As measured, unstrained Fe3O4 (magnetite, inverse spinel, Fd-3m) has a density of 5.18 g/cm³. When magnetite (Fe3O4) [Fd-3m] (-1.2% biaxial strain in the (001) plane) is calculated with DFT-PBE (remark: not the ground state), the ρ_calc is 5.021 g/cm3, the ⟨dNN⟩ is 1.965 Å, the shortest Fe–neighbor distance in the first coordination shell is 1.929 Å, the longest center-to-vertex distance in the Fe coordination polyhedron is 2.111 Å and the lattice strain Δd/d0 of the (001) planes is 1.579 %.

When cubic BiTl2Rb [Fm-3m] is calculated with DFT-PBE, the ρ_calc is 8.193 g/cm3, the ⟨dNN⟩ is 3.591 Å, the lattice parameter a is 8.292 Å and the mean distance between the rubidium site and the 8 closest atoms is 3.591 Å.

When rhombohedral Cr6PSb5 [R32] is calculated with DFT-PBEsol, the ρ_calc is 7.274 g/cm3, the ⟨dNN⟩ is 2.469 Å, the lattice parameter a is 6.614 Å, the lattice parameter c is 17.20 Å and the mean distance between the antimony site and the 6 closest atoms is 2.696 Å.

When orthorhombic AlGa2In2Sb5 [C222] is calculated with DFT-r2SCAN, the ρ_calc is 5.301 g/cm3, the ⟨dNN⟩ is 2.707 Å, the lattice parameter a is 6.312 Å, the unit-cell edge length b is 31.61 Å and the lattice parameter c is 6.312 Å.

When As2PCl [P3m1] is calculated with PBE+D3(BJ), the ρ_calc is 4.399 g/cm3, the ⟨dNN⟩ is 2.526 Å, the lattice parameter a is 3.677 Å, the lattice parameter c is 20.91 Å and the Cl-site bond distance averaged over the first neighbor shell is 2.795 Å.

Measurements on RhLaSi3 (I4mm) find a = 4.269, c = 9.836 Å (BaNiSn3-type tetragonal, 300 K, powder X-ray diffraction). We ran DFT-PBE on tetragonal RhLaSi3 [I4mm] and found that its ρ_calc is 5.973 g/cm3, its ⟨dNN⟩ is 2.547 Å, its lattice parameter a is 4.284 Å, its lattice parameter c is 9.878 Å and its mean distance between the rhodium site and the 5 closest atoms is 2.395 Å.

When tetragonal ZrHfSr2O6 [P4/mmm] is calculated with DFT-PBE, the ρ_calc is 6.254 g/cm3, the ⟨dNN⟩ is 2.245 Å, the lattice parameter a is 5.879 Å, the lattice parameter c is 4.156 Å and the mean distance between the strontium site and the 12 closest atoms is 2.939 Å.

When tetragonal Ru2Pb3O7 [I4/mmm] is calculated with DFT-PBEsol, the ρ_calc is 9.893 g/cm3, the ⟨dNN⟩ is 2.113 Å, the lattice parameter a is 3.862 Å, the lattice parameter c is 21.06 Å and the Pb-site bond distance averaged over the first neighbor shell is 2.737 Å.